Q: What does LDA give for Cl$_{2}$F$_{4}$MoNa$_{2}$ [C2/m]?
A: The total magnetic moment per atom is 0.2 μB/atom.

Q: What does r²SCAN give for a (010)-oriented AlCs$_{6}$Sb$_{3}$ surface [P2$_{1}$/m] (9.7 Å film)?
A: The conduction band minimum below the vacuum level is 1.7 eV.

Task: estimate the BEEF-vdW result for Pt6Ge3Si [Amm2].
Answer: density of electronic states g(E) within roughly 0.2 eV on either side of the Fermi level 0.401 states/eV per atom

Task: estimate the r²SCAN result for a Si dopant on a Sb site (Si$_\text{Sb}$) in BiCu$_{2}$K$_{4}$Sb [Amm2] (1 in 4).
Answer: calculated largest eigenvalue gap in the neighborhood of the Fermi level 0.611 eV and calculated energy gap between occupied and unoccupied states 0.000 eV

Task: estimate the r²SCAN+SOC result for AlMg$_{5}$Pt$_{6}$ [Immm] (remark: doubtful: it includes the strain energy of another functional's geometry).
Answer: E$_{form}$ -0.9 eV per atom

Q: What does r²SCAN give for a (101)-oriented Cl$_{4}$Cs$_{2}$I$_{2}$Te surface [I4/mmm] (6.3 Å film)?
A: The calculated direct gap E$_{g}$,dir is 2.490 eV.

Q: What does HSE12s give for HfN$_{6}$Y$_{5}$ [C2/m]?
A: The density of electronic states g(E) within roughly 0.4 eV on either side of the Fermi level is 0.112 states/eV per atom.

Task: estimate the BEEF-vdW result for a (10-10)-oriented CuPt$_{3}$Y$_{2}$ surface [P6$_{3}$/mmc] (14.1 Å film).
Answer: calculated band gap 0.0 eV

Q: What does r²SCAN50 give for an O dopant on a F site (O$_\text{F}$) in Cs$_{2}$F$_{6}$NaTl [Fm-3m] (4.17% O)?
A: The calculated energy gap between occupied and unoccupied states is 8.238 eV, the net spin magnetisation per cell is 1 Bohr magnetons and the largest on-site spin moment is 0.796 Bohr magnetons.

Q: What does PET-MAD-S 1.6 (machine-learned potential) give for Ti4Nb4Zn [I4/mmm]?
A: The bulk modulus B$_{0}$ is 122 GPa.

Q: What does r²SCAN give for a (10-10)-oriented α-O$_{3}$U surface [P-3m1] (16.3 Å film)?
A: The conduction band minimum below the vacuum level is 5.7 eV.

Task: estimate the HSE06 result for a Ra dopant on a K site (Ra$_\text{K}$) in rhombohedral KNbO$_{3}$ [R3m] (1 in 7).
Answer: calculated largest eigenvalue gap in the neighborhood of the Fermi level 2.899 eV and calculated energy gap between occupied and unoccupied states 0.000 eV

Task: estimate the HSE12s result for a (110) film of Tl5BiTe4 (about 9 Å thick (on the ordered crystal's own axes)).
Answer: ionization energy 4.7 eV

Q: What does HSE06 give for a (001)-oriented O$_{3}$Rb surface [P2$_{1}$/c] (7.4 Å film)?
A: The ionization energy is 4.8 eV.

Task: estimate the HSE12s result for a vanadium dopant on a Pd site in B20 AlPd (3.12% V) (remark: doubtful).
Answer: density of electronic states g(E) within roughly 0.4 eV on either side of the Fermi level 0.191 states/eV per atom

As measured, GaO4Ta (P2/c) has a band gap of 4.61 eV (powder, diffuse reflectance).
Q: What does HSE06 give for wolframite-type GaO$_{4}$Ta [P2/c]?
A: The calculated band gap is 5.2 eV.